First-principles data

cubic ordered Si<sub>0.75</sub>Ge<sub>0.25</sub>C (space group P-43m, No. 215)
functional: DFT (PBEsol)
lattice thermal conductivity (κ<sub>xx</sub> + κ<sub>yy</sub> + κ<sub>zz</sub>)/3 at 300 K: 206.3 W m-1 K-1

SrPbCl4 (space group R-3m), 2 + 2 superlattice
functional: DFT (PBEsol)
lattice thermal conductivity (κ<sub>xx</sub> + κ<sub>yy</sub> + κ<sub>zz</sub>)/3 at 300 K: 0.914 W m-1 K-1
κ<sub>L</sub> perpendicular to c at 300 K: 0.961 W m-1 K-1
lattice thermal conductivity in the c direction at 300 K: 0.820 W m-1 K-1
mean phonon thermal conductivity κ<sub>ph</sub> at 300 K, excluding phonon-isotope scattering: 0.916 W m-1 K-1

Cu2ZnSnSe4 (space group I-42m)
functional: PET-OMAD-S+D3(BJ) (machine-learned potential)
lattice thermal conductivity (κ<sub>xx</sub> + κ<sub>yy</sub> + κ<sub>zz</sub>)/3 at 300 K: 6.859 W m-1 K-1
κ<sub>L</sub> perpendicular to c at 300 K: 7.069 W m-1 K-1
lattice thermal conductivity in the c direction at 300 K: 6.440 W m-1 K-1
mean phonon thermal conductivity κ<sub>ph</sub> at 300 K, excluding phonon-isotope scattering: 6.980 W m-1 K-1
lab value: thermal conductivity 3.2 W/(m K) (stannite, 298 K)

rhombohedral Al1 O4 Sc1 Zn1 (space group R3m, No. 160)
functional: DFT (PBEsol)
remark: doubtful: two programs disagree under PBEsol
lattice thermal conductivity (κ<sub>xx</sub> + κ<sub>yy</sub> + κ<sub>zz</sub>)/3 at 300 K: 15.98 W m-1 K-1
lattice thermal conductivity in the c direction at 300 K: 10.24 W m-1 K-1

orthorhombic ordered Mg<sub>0.5</sub>Zn<sub>0.5</sub>O (space group Pmmn, No. 59), pressurized to 12 GPa
functional: r2SCAN meta-GGA
lattice thermal conductivity (κ<sub>xx</sub> + κ<sub>yy</sub> + κ<sub>zz</sub>)/3 at 300 K: 21.74 W m-1 K-1
mean phonon thermal conductivity κ<sub>ph</sub> at 300 K, excluding phonon-isotope scattering: 22.31 W m-1 K-1

4H-SnS<sub>2</sub> (space group P6<sub>3</sub>mc, No. 186), +1% equibiaxial strain in (0001)
functional: PET-MAD-S 1.6+D3(BJ) (machine-learned potential)
lattice thermal conductivity (κ<sub>xx</sub> + κ<sub>yy</sub> + κ<sub>zz</sub>)/3 at 300 K: 8.277 W m-1 K-1
κ<sub>L</sub> perpendicular to c at 300 K: 11.76 W m-1 K-1
lattice thermal conductivity in the c direction at 300 K: 1.320 W m-1 K-1
mean phonon thermal conductivity κ<sub>ph</sub> at 300 K, excluding phonon-isotope scattering: 8.447 W m-1 K-1
lab value: SnS2 (P-3m1): thermal conductivity 3.45 W/(m K) (nanostructure, 16 nm, in the basal plane, 295 K, microfabricated thermoelectric measurement platform)

orthorhombic Mg1 O2 (space group Pnnm, No. 58)
functional: DFT (PBEsol)
lattice thermal conductivity (κ<sub>xx</sub> + κ<sub>yy</sub> + κ<sub>zz</sub>)/3 at 300 K: 39.55 W m-1 K-1
mean phonon thermal conductivity κ<sub>ph</sub> at 300 K, excluding phonon-isotope scattering: 41.59 W m-1 K-1

tetragonal S1 Se1 Sn1 (space group I4<sub>1</sub>md, No. 109), +1% uniaxial strain parallel to [110]
functional: PET-MAD-S 1.6 (machine-learned potential)
lattice thermal conductivity (κ<sub>xx</sub> + κ<sub>yy</sub> + κ<sub>zz</sub>)/3 at 300 K: 4.153 W m-1 K-1
κ<sub>L</sub> perpendicular to c at 300 K: 4.192 W m-1 K-1
lattice thermal conductivity in the c direction at 300 K: 4.074 W m-1 K-1
mean phonon thermal conductivity κ<sub>ph</sub> at 300 K, excluding phonon-isotope scattering: 4.203 W m-1 K-1

rhombohedral ordered In<sub>0.5</sub>Al<sub>0.5</sub>N (space group R-3m, No. 166), pressurized to 12 GPa
functional: PET-OMat-S (machine-learned potential)
lattice thermal conductivity (κ<sub>xx</sub> + κ<sub>yy</sub> + κ<sub>zz</sub>)/3 at 300 K: 17.12 W m-1 K-1
κ<sub>L</sub> perpendicular to c at 300 K: 17.44 W m-1 K-1
lattice thermal conductivity in the c direction at 300 K: 16.48 W m-1 K-1
mean phonon thermal conductivity κ<sub>ph</sub> at 300 K, excluding phonon-isotope scattering: 17.14 W m-1 K-1

tetragonal Al2 As2 Ga1 P1 (space group I-4m2, No. 119), -1% uniaxial strain parallel to [001]
functional: PET-MAD-S 1.6 (machine-learned potential)
lattice thermal conductivity (κ<sub>xx</sub> + κ<sub>yy</sub> + κ<sub>zz</sub>)/3 at 300 K: 34.93 W m-1 K-1
κ<sub>L</sub> perpendicular to c at 300 K: 39.65 W m-1 K-1
mean phonon thermal conductivity κ<sub>ph</sub> at 300 K, excluding phonon-isotope scattering: 35.44 W m-1 K-1

zinc-blende CdTe (space group F-43m)
functional: DFT (PBEsol)
lattice thermal conductivity (κ<sub>xx</sub> + κ<sub>yy</sub> + κ<sub>zz</sub>)/3 at 300 K: 6.566 W m-1 K-1
mean phonon thermal conductivity κ<sub>ph</sub> at 300 K, excluding phonon-isotope scattering: 6.732 W m-1 K-1
lab value: thermal conductivity 5.9 W/(m K) (300 K)

rutile SnO<sub>2</sub> (space group P4<sub>2</sub>/mnm, No. 136), -1% equibiaxial strain in (110)
functional: PET-OMat-S+D3(BJ) (machine-learned potential)
lattice thermal conductivity (κ<sub>xx</sub> + κ<sub>yy</sub> + κ<sub>zz</sub>)/3 at 300 K: 40.39 W m-1 K-1
κ<sub>L</sub> perpendicular to c at 300 K: 33.41 W m-1 K-1
lattice thermal conductivity in the c direction at 300 K: 54.36 W m-1 K-1
mean phonon thermal conductivity κ<sub>ph</sub> at 300 K, excluding phonon-isotope scattering: 42.74 W m-1 K-1
lab value: unstrained SnO2 (P42/mnm): thermal conductivity 0.302 W/(cm K) (ceramic, 310.5 K, 98 wt% SnO2, bulk density 6.56 g/cm3), thermal conductivity 98 W/(m K) (along c, 300 K); unstrained SnO2 (rutile, P42/mnm): thermal conductivity 55 W/(m K) (in the basal plane)

ThO2 (space group Fm-3m)
functional: PET-MAD-S 1.6+D3(BJ) (machine-learned potential)
lattice thermal conductivity (κ<sub>xx</sub> + κ<sub>yy</sub> + κ<sub>zz</sub>)/3 at 300 K: 13.91 W m-1 K-1
mean phonon thermal conductivity κ<sub>ph</sub> at 300 K, excluding phonon-isotope scattering: 13.92 W m-1 K-1
lab value: thermal conductivity 13 W/(m K) (300 K, sample density 9.1 g/cm3)

tetragonal ordered Mg<sub>0.5</sub>Zn<sub>0.5</sub>Se (space group P-4m2, No. 115), 4/4 superlattice
functional: PET-OMAD-S (machine-learned potential)
lattice thermal conductivity (κ<sub>xx</sub> + κ<sub>yy</sub> + κ<sub>zz</sub>)/3 at 300 K: 8.773 W m-1 K-1
κ<sub>L</sub> perpendicular to c at 300 K: 9.927 W m-1 K-1
lattice thermal conductivity in the c direction at 300 K: 6.465 W m-1 K-1
mean phonon thermal conductivity κ<sub>ph</sub> at 300 K, excluding phonon-isotope scattering: 9.163 W m-1 K-1

In2AlP2As (space group I-4m2), at 1 GPa
functional: PET-OMAD-S (machine-learned potential)
lattice thermal conductivity (κ<sub>xx</sub> + κ<sub>yy</sub> + κ<sub>zz</sub>)/3 at 300 K: 16.91 W m-1 K-1
κ<sub>L</sub> perpendicular to c at 300 K: 19.54 W m-1 K-1
mean phonon thermal conductivity κ<sub>ph</sub> at 300 K, excluding phonon-isotope scattering: 16.94 W m-1 K-1

trigonal Ca2 Mg6 N6 Sr1 (space group P-31m, No. 162)
functional: PET-OMAD-S (machine-learned potential)
lattice thermal conductivity (κ<sub>xx</sub> + κ<sub>yy</sub> + κ<sub>zz</sub>)/3 at 300 K: 8.657 W m-1 K-1
κ<sub>L</sub> perpendicular to c at 300 K: 9.207 W m-1 K-1
lattice thermal conductivity in the c direction at 300 K: 7.556 W m-1 K-1
mean phonon thermal conductivity κ<sub>ph</sub> at 300 K, excluding phonon-isotope scattering: 8.790 W m-1 K-1

orthorhombic Al1 In1 P1 Sb1 (space group Pmm2, No. 25), pressurized to 1 GPa
functional: PET-MAD-S 1.6 (machine-learned potential)
lattice thermal conductivity (κ<sub>xx</sub> + κ<sub>yy</sub> + κ<sub>zz</sub>)/3 at 300 K: 19.39 W m-1 K-1
mean phonon thermal conductivity κ<sub>ph</sub> at 300 K, excluding phonon-isotope scattering: 19.56 W m-1 K-1

wurtzite BeTe, -0.75% equibiaxial strain in (11-20)
functional: PET-OMat-S (machine-learned potential)
lattice thermal conductivity (κ<sub>xx</sub> + κ<sub>yy</sub> + κ<sub>zz</sub>)/3 at 300 K: 63.73 W m-1 K-1
κ<sub>L</sub> perpendicular to c at 300 K: 64.80 W m-1 K-1
lattice thermal conductivity in the c direction at 300 K: 61.60 W m-1 K-1
mean phonon thermal conductivity κ<sub>ph</sub> at 300 K, excluding phonon-isotope scattering: 121.6 W m-1 K-1

trigonal ordered MgSe<sub>0.5</sub>S<sub>0.5</sub> (space group P3m1, No. 156), 3/3 superlattice
functional: DFT (PBEsol)
lattice thermal conductivity (κ<sub>xx</sub> + κ<sub>yy</sub> + κ<sub>zz</sub>)/3 at 300 K: 9.624 W m-1 K-1
κ<sub>L</sub> perpendicular to c at 300 K: 12.14 W m-1 K-1
lattice thermal conductivity in the c direction at 300 K: 4.589 W m-1 K-1
mean phonon thermal conductivity κ<sub>ph</sub> at 300 K, excluding phonon-isotope scattering: 10.07 W m-1 K-1

orthorhombic C1 N1 (space group Pnnm, No. 58), -0.5% equibiaxial strain in (010)
functional: PET-OMAD-S (machine-learned potential)
lattice thermal conductivity (κ<sub>xx</sub> + κ<sub>yy</sub> + κ<sub>zz</sub>)/3 at 300 K: 347.7 W m-1 K-1
mean phonon thermal conductivity κ<sub>ph</sub> at 300 K, excluding phonon-isotope scattering: 352.4 W m-1 K-1

NaCl-type MgSe
functional: DFT (PBEsol)
lattice thermal conductivity (κ<sub>xx</sub> + κ<sub>yy</sub> + κ<sub>zz</sub>)/3 at 300 K: 12.53 W m-1 K-1
mean phonon thermal conductivity κ<sub>ph</sub> at 300 K, excluding phonon-isotope scattering: 12.90 W m-1 K-1

trigonal ordered HfSe<sub>1.5</sub>S<sub>0.5</sub> (space group P-3m1, No. 164)
functional: r²SCAN+D3(BJ)
lattice thermal conductivity (κ<sub>xx</sub> + κ<sub>yy</sub> + κ<sub>zz</sub>)/3 at 300 K: 8.009 W m-1 K-1
κ<sub>L</sub> perpendicular to c at 300 K: 10.79 W m-1 K-1
lattice thermal conductivity in the c direction at 300 K: 2.454 W m-1 K-1
mean phonon thermal conductivity κ<sub>ph</sub> at 300 K, excluding phonon-isotope scattering: 8.070 W m-1 K-1

CdS (space group Pmmn)
functional: PET-OMat-S (machine-learned potential)
lattice thermal conductivity (κ<sub>xx</sub> + κ<sub>yy</sub> + κ<sub>zz</sub>)/3 at 300 K: 3.732 W m-1 K-1
mean phonon thermal conductivity κ<sub>ph</sub> at 300 K, excluding phonon-isotope scattering: 3.779 W m-1 K-1
lab value: CdS (P63mc): thermal conductivity 20 W/(m K) (300 K, approximate)

hafnon (HfSiO<sub>4</sub>)
functional: PET-OMat-S (machine-learned potential)
lattice thermal conductivity (κ<sub>xx</sub> + κ<sub>yy</sub> + κ<sub>zz</sub>)/3 at 300 K: 17.34 W m-1 K-1
κ<sub>L</sub> perpendicular to c at 300 K: 16.08 W m-1 K-1
lattice thermal conductivity in the c direction at 300 K: 19.86 W m-1 K-1
mean phonon thermal conductivity κ<sub>ph</sub> at 300 K, excluding phonon-isotope scattering: 17.46 W m-1 K-1
lab value: thermal conductivity 11 W/(m K) (polycrystal, 295 K), thermal conductivity 13.3 W/(m K) (polycrystal, 97.6% dense, 303 K, laser flash and hot disk)